Calculated properties

| compound | symmetry | system | theory | calculated E_gap [eV] | expt. |
|---|---|---|---|---|---|
| GdNbO4 | I41/amd, #141 | on the lattice of GdVO4 | SOGGA | 3.88 | unstrained GdNbO4 (monoclinic fergusonite, C2/c): band gap 4.93 eV (powder, UV-vis diffuse reflectance) |